tetragonal Al$_{2}$BGaN$_{4}$ (space group I$\bar{4}$2m, No. 121)
functional: vdW-DF-C09
theoretical direct gap E$_{g}$,dir: 3.102 eV

wurtzite-derived BeN$_{2}$Si, -1.6% biaxial strain in the (001) plane
functional: EV93
theoretical direct gap E$_{g}$,dir: 5.622 eV

wurtzite AlSb
functional: r²SCAN+D3(BJ)
theoretical direct gap E$_{g}$,dir: 1.421 eV
measured: AlSb (F-43m): smallest direct gap = 2.22 eV

monoclinic AuGaSeTe (space group Cc, No. 9)
functional: HSE
remark: doubtful: it relaxed to a cell whose proportions differ from the given one's by over 8%
theoretical direct gap E$_{g}$,dir: 1.000 eV
harmonic mean of the directional hole effective masses: 0.212 m_0